First-principles data

DFT-r2SCAN run on wurtzite ZnO [P63mc], (10-10) surface, 11.2 Å film finished: ionisation energy = 5.98 eV [experiment: ionisation energy 8 eV ((10-10) face)]